Calculated properties

HSE06+D3 run on PbPd8O2(Se2O5)7(SeO3) (P1) finished: calculated energy gap = 1.82 eV
HSE06 run on Li2Al2SiO6 (C222) finished: heat of formation = -2.87 eV/atom
r2SCAN+rVV10 run on K2HgSnSe4 (I-42m) finished: volume = 28.0 Å³ per atom; vs experiment: volume = 28.27 Å³/atom (diffraction)
r²SCAN run on Zr2InN (P63/mmc), interstitial He finished: binding energy of a single interstitial He atom = -2.75 eV, ΔV_rel(He_i) = 5.0 Å3, total magnetic moment of the cell with one extra He atom relative to the pristine cell = 0.00 μ_B
r2SCAN+rVV10 run on Pb2TeCl2 (P-3m1) finished: bulk modulus = 39 GPa
r²SCAN run on Al35SnAs36 (P-3m1) finished: calculated energy gap = 0.00 eV
r²SCAN run on (110)-oriented Mg17AgAl11 surface (Cm) finished: r²SCAN adsorption energy E_ads of molecularly adsorbed NH3 = -0.90 eV
r²SCAN run on HoCr4Al8 (I4/mmm) (remark: 4f moments left out) finished: highest magnetic moment on any atom = 2.87 μ_B, magnetisation μ_0M = 0.00 T, abs((N_↑ − N_↓)/(N_↑ + N_↓)) at E_F = 0.00 %, magnetic energy difference ΔE = E_other − E_FM (lowest-energy other order) = -406 meV per magnetic atom
r²SCAN run on geikielite (magnesium titanate) (R-3), (10-14) facet finished: E_surf = 1.16 J/m2
r²SCAN run on Zr3CAs (Cmcm) finished: calculated density = 6.93 g/cm³, formation energy with respect to competing phases = -44 meV atom⁻¹, atomization energy per atom = 6.61 eV/atom, density of states at the Fermi energy = 0.39 per eV per atom
HSE06 run on CaLa7Ta8O8N16 (P1) finished: calculated energy gap = 0.61 eV
r²SCAN run on GaO (gallium monoxide) (Imm2) finished: heat of formation = -1.72 eV/atom
optB86b-vdW run on ordered InSe0.5S0.5 (P3m1) finished: net magnetic moment μ = 0.00 μB per atom
r2SCAN+rVV10 run on CdAlSbTe (Pca21), (010) surface finished: E_surf = 0.32 J/m2
r2SCAN+U run on Ba7SrLa16Cu4Pt4O40 (C2/m) finished: volume = 15.5 Å³ per atom
r2SCAN+U run on KAuO (I4/mmm) finished: calculated density = 6.44 g/cm³
r²SCAN run on HfTaRe2 (Fm-3m) finished: heat of formation = -0.44 eV/atom
r²SCAN run on (110)-oriented Pd5Te surface (C2/m) finished: E_surf = 1.10 J/m2
r2SCAN+rVV10 run on (111)-oriented Mn5GeSi2 surface (Amm2) finished: E_surf = 1.98 J/m2
GW (G0W0@r2SCAN) run on RbLi2PTe4 (I-42m), start: r²SCAN finished: calculated energy gap = 1.50 eV
r2SCAN+rVV10 run on Tl4PbTe3 (I4cm), no spin finished: heat of formation = -0.39 eV/atom
HSE06 run on Tl6SeS2 (P31m) finished: calculated energy gap = 1.45 eV
the study of adsorption in HSE06 (starting from r2SCAN's structures) run on Pd6Cu7 (I4/mmm), (110) surface finished: HSE06-calculated hydrogen adsorption energy ΔE_H = -0.49 eV, E_ads of CO (HSE06) = -1.518 eV, HSE06 adsorption energy of H relative to that of CO = 1.03 eV
r2SCAN+U run on Na2SrMnV2O8 (P21/c), interstitial He finished: binding energy of a single interstitial He atom = -0.64 eV, ΔV_rel(He_i) = 4.9 Å3, total magnetic moment of the cell with one extra He atom relative to the pristine cell = 0.00 μ_B